GeSi2Se6 (space group C2/c)
functional: r2SCAN+rVV10
net spin moment: 0.0 μB per atom

Bi8Ge7NbTe20 (space group Cm)
functional: r2SCAN+rVV10
computed energy gap of a single layer in vacuum: 0.30 eV

La3Pt4In7 (space group C2/m), (20-1) face
functional: r²SCAN
electron work function: 3.9 eV

Ca4TiN4 (space group P-1)
functional: HSE
net spin moment: 0.0 μB per atom

D024 ZrPd3 (space group P63/mmc)
functional: r²SCAN
bulk modulus K: 187 GPa

Pd7SnSb2 (space group P2_1/m)
functional: r²SCAN
E_form: -0.4 eV atom⁻¹

ZnGeTeO6 (space group P312)
functional: HSE
computed energy band gap: 4.0 eV

K4Bi2O5 (space group P-1)
functional: r²SCAN
net spin moment: 0.0 μB per atom

orthorhombic perovskite barium metaplumbate
functional: r2SCAN+rVV10
V/N: 16 Å3/atom
expt.: volume 15.44 Å³/atom (diffraction)

La2GaSe (space group Cmcm), (010) face
functional: r²SCAN
surface energy per unit area: 0.6 J/m²

chalcopyrite zinc germanium arsenide
functional: HSE
computed smallest direct gap: 1.04 eV
computed E_g^SOC: 0.95 eV
expt.: band gap 1.15 eV, band gap 1.15 eV (chalcopyrite, at Γ)

ThTa2O7 (space group Imma)
functional: r²SCAN
bulk modulus K: 154 GPa

Pd6S (space group P-31c)
functional: RPBE
adsorption energy of atomic oxygen at the GGA-RPBE level: 1.33 eV
adsorption energy of atomic carbon at the GGA-RPBE level: 1.60 eV
difference in energy of adsorption (C minus O) at the GGA-RPBE level: 0.278 eV

double perovskite lanthanum magnesium titanate, (010) face
functional: r²SCAN
remark: with the NH3 split
NH3 adsorption energy (ΔE_ads) at a cationic metal or metalloid center: -1.20 eV

YMgO (space group Cmce)
functional: r²SCAN
E_form: -2.1 eV atom⁻¹

Li24CaMn3Cl32 (space group I4/mmm)
functional: r2SCAN+U
shear modulus μ: 19 GPa
Young's modulus (Y): 48 GPa

Rb4MgBr6 (space group R-3c), (02-21) face
functional: r2SCAN+rVV10
surface energy per unit area: 0.3 J/m²

PbBi2Se4 (space group R-3m)
functional: r2SCAN+rVV10
energy per unit area required to peel a layer from the bulk: 18.6 meV/Å²

Bi17W3O34 (space group P1)
functional: r²SCAN
shear modulus μ: 28 GPa
Young's modulus (Y): 71 GPa

ZrSe (space group P4/nmm)
functional: r²SCAN
V/N: 21 Å3/atom

La11Au12GeBi16 (space group P1)
functional: HSEsol
net spin moment: 0.0 μB per atom

Gd3Ga5O12 garnet, Au interstitial (Au(i))
functional: r²SCAN
remark: with the framework broken
binding energy E_b of one inserted Au atom: -6.46 eV

CuIn3P2Te2 (space group P-4m2)
functional: the study of doping limits (r2SCAN+rVV10, against HSE06's band edges)
CBM energy minus n-type Fermi-level pinning energy: 0.10 eV
E_F − E_V at the p-type doping limit: 0.06 eV

La2MgSi2 (space group P4/mbm), (201) face
functional: r²SCAN
surface energy per unit area: 1.1 J/m²